## TaPd$_{2}$Al in P4/mmm, biaxial ε$_{∥}$ = +1%, (001) plane
HSE06 results
calculated band gap: 0.00 eV

## Ag$_{2}$CS$_{3}$ in P2$_{1}$/m
HSE06+D3(BJ) results
calculated band gap: 0.68 eV

## NaLi2Zr3Rh3Sn3 in Imm2, at 6 GPa
r2SCAN results
calculated band gap: 1.54 eV

## Bi$_{2}$OS$_{2}$ in Ibam, shear strain of +3% between the [100] and [001] directions
HSE06 results
calculated band gap: 2.11 eV
measured: unstrained Bi2OS2 (tetragonal layered, CeOBiS2 type, P4/nmm): band gap = 0.99 eV (powder, diffuse reflectance)